DFT results

Rh4Ga3Ge (space group P4/mmm) by SevenNet-l3i5 (machine-learned potential) => V/N 14.3 Å3/atom
MoTa5 (space group P-3m1, trigonal) by HSEsol+SOC => electronic DOS in a window of about ±0.2 eV centered on the Fermi energy 0.800 states/eV per atom
ε-InSe, uniaxial [0001] strain of +2.4% by PET-OMAD-S+D3(BJ) (machine-learned potential) (remark: without LO-TO splitting) => highest optical phonon frequency at Γ 230 cm^-1 [experiment: unstrained InSe (P-6m2): highest zone-centre phonon = 226 cm⁻¹ (Raman scattering)]
Cr3Fe3Ir2N2 (space group Fmmm) by DFT (r2SCAN) (remark: doubtful: the cell and its end members may not have kept one structure) => mixing energy relative to Cr3IrN and Fe3IrN in the Pm-3m structure 17.16 meV atom⁻¹
Al2In3SbTe6 (space group C2/m, monoclinic) by HSE12s => V/N 29.9 Å3/atom
Co2ScSn (space group Fm-3m, cubic) by HISS (remark: doubtful; without LO-TO splitting) => highest optical phonon frequency at Γ 266 cm^-1
GaRh2Ta (space group I4/mmm, tetragonal), at the lattice parameters of HfRh2Ga by hybrid DFT (HSE06) => electronic DOS in a window of about ±0.2 eV centered on the Fermi energy 0.320 states/eV per atom, average band velocity magnitude at E_F 3.972 10⁵ m/s
Al2CO (space group I-42d, tetragonal) by PET-OMAD-S (machine-learned potential) => elastic tensor component C44 111.0 GPa, Voigt-Reuss-Hill Poisson ratio ν_VRH 0.297